Simulation summary

BeAg2SnS4 (I-4, no. 82), (1 0 0) facet, 5.6 Å thick
functional: HSE06
electron affinity: 3.28 eV

SbVO4 (P2_1/c, no. 14)
functional: PBEsol
remark: not the ground state
lattice constant a: 5.540 Å
lattice constant b: 4.623 Å
lattice constant c: 5.580 Å
density: 5.942 g/cm³
mean distance to the nearest neighbour: 1.987 Å
β of the conventional cell: 112.2 °
measured: SbVO4 (P42/mnm): density 5980 kg/m³

gamma-Li3PS4, Cl incorporated on the S sublattice (Cl_{S}) (site 1 of 3), substitution level 1/16
functional: r2SCAN
calculated widest gap near the Fermi level: 1.168 eV
calculated gap between filled and empty levels: 1.168 eV

Ir3Rh5 (Pmm2, no. 25), neutral Ir monovacancy (V_{Ir}) (site 1 of 2), supercell of 32 atoms, under rhodium-rich conditions
functional: HSE06
remark: doubtful: it includes the strain energy of another functional's geometry
defect formation energy: 2.26 eV

Ti6CuTe2 (P-62m, no. 189)
functional: PET-MAD-S 1.6 (machine-learned potential)
bulk modulus: 122 GPa

Dy2IrRu3Si4 (C222, no. 21)
functional: PBEsol
density: 9.539 g/cm³
mean distance to the nearest neighbour: 2.513 Å
lattice constant a: 5.819 Å
lattice constant b: 9.590 Å
lattice constant c: 5.819 Å
mean distance from Ru to its 4 nearest neighbours: 2.357 Å

La2Pt4Ga3Si (C222)
functional: HSEsol
density of states within about 0.4 eV of the Fermi level: 0.408 states/eV per atom

YCuSi3 (P2/m, no. 10), (1 1 0) facet, 8.4 Å thick
functional: OFR2
density of states within about 0.2 eV of the Fermi level: 0.233 states/eV per atom

InRhO3 perovskite, (1 0 0) facet, 8.1 Å thick
functional: HSE06
electron affinity: 4.30 eV

Ba2Ti5O9 (P4/mmm), Sr substituting for Ba, 1 in 4
functional: PBEsol
substitution energy: -0.02 eV

CuPt-ordered In2PAs (R3m), Zn substituting for In (next to 3 As and 1 P), 1 in 14
functional: MACE-MPA-0 (machine-learned potential)
substitution energy: -0.07 eV

BaYPt2P2 (P-3m1, no. 164), (11-20) facet, 8.2 Å thick
functional: HSE12s
calculated band gap: 0.00 eV

Nb4W3 (R-3m, no. 166), (0001) facet, 13.0 Å thick
functional: HISS+SOC
calculated band gap: 0.00 eV

HfZrTiIn (Pmmm)
functional: optB88-vdW
density of states within about 0.4 eV of the Fermi level: 1.104 states/eV per atom

Ag3Sn (I4/mmm, no. 139), neutral Ag monovacancy (V_{Ag}) (site 1 of 2), 32-atom host supercell
functional: r2SCAN
mean outward shift of the defect site's first shell of neighbours: -0.034 Å
largest shift of a host atom: 0.042 Å

Zn3Mo2O9 (P2_1/m, no. 11), Ge incorporated on the Zn sublattice (Ge_{Zn}) (site 2 of 3), substitution level 1/6
functional: PBEsol
calculated widest gap near the Fermi level: 2.093 eV
calculated gap between filled and empty levels: 2.093 eV

Ba2Ge6Te7Se (Cm)
functional: r2SCAN
remark: doubtful: it includes the strain energy of another functional's geometry
energy of formation: -0.49 eV/atom

AgC2N2H4S (P-1, no. 2), neutral S monovacancy (V_{S}), 60-atom host supercell
functional: HSE06
calculated widest gap near the Fermi level: 4.471 eV
calculated gap between filled and empty levels: 4.471 eV

LiLa2FeO6 (R-3, no. 148)
functional: PBE0-1/3
remark: not the ground state
calculated widest gap near the Fermi level: 3.903 eV
calculated gap between filled and empty levels: 3.903 eV
largest spin moment on one atom: 2.849 μB

ZnSbI (C2/c), In substituting for Zn, 1 in 10
functional: LDA
remark: doubtful: it includes the strain energy of another functional's geometry
substitution energy: 0.83 eV

In7AlP7As (Pm, no. 6), neutral P monovacancy (V_{P}) (site 2 of 7), pure-element reservoirs, 32-atom supercell
functional: PBEsol
defect formation energy: 2.16 eV

Tl4PbTe3 (I4/mcm, no. 140), Sb incorporated on the Te sublattice (Sb_{Te}) (10-fold site), 16.7% Sb substitution
functional: r²SCAN+rVV10
remark: doubtful: the moment doesn't fit the electron count, so bands are partly filled on this k-mesh
net spin moment of the cell: 0.666 μB
largest spin moment on one atom: 0.248 μB

Y2CBrCl (P1)
functional: SG4
calculated band gap: 0.84 eV

rutile HfO2, neutral O interstitial (O_{i}), supercell of 24 atoms, under hafnium-rich conditions
functional: LAK
remark: doubtful: it includes the strain energy of another functional's geometry
defect formation energy: 7.56 eV

In3Al2P3Sb2 (Cm), Ge substituting for P (site 3 of 3), 1 in 9
functional: vdW-DF
calculated widest gap near the Fermi level: 0.510 eV
calculated gap between filled and empty levels: 0.000 eV

V3Cu (Cmmm, no. 65), (0 1 0) facet, 3.9 Å thick
functional: HISS
calculated band gap: 0.00 eV

Ba2GaTe4 (P2_1/m, no. 11)
functional: rev-vdW-DF2
remark: doubtful: the k-mesh, or the interpolation on it, may be too coarse
density of states within about 0.4 eV of the Fermi level: 0.049 states/eV per atom

Hf4C2AsSe (P-6m2), (11-20) surface, 5.1 Å film
functional: r²SCAN+SOC
remark: doubtful: it includes the strain energy of another functional's geometry
surface energy: 2.25 J/m2

CrP (I4_1md, no. 109), (1 0 0) facet, 9.0 Å thick
functional: r2SCAN
net moment: 0.66 μB/atom

LaCuO3 (Ama2, no. 40), (0 1 0) facet, 6.3 Å thick
functional: HSE06
calculated smallest direct gap: 2.505 eV

ceria (CeO2) (Fm-3m, no. 225)
functional: HISS
calculated smallest direct gap: 4.452 eV
measured: smallest direct gap 3.37 eV (fluorite, powder, diffuse reflectance)

CaAl2O4 (P2_1/m, no. 11), Ga incorporated on the Ca sublattice (Ga_{Ca}), substitution level 1/4
functional: DD-PBE0
calculated gap between filled and empty levels: 2.838 eV
net spin moment of the cell: 1 μB
largest spin moment on one atom: 0.459 μB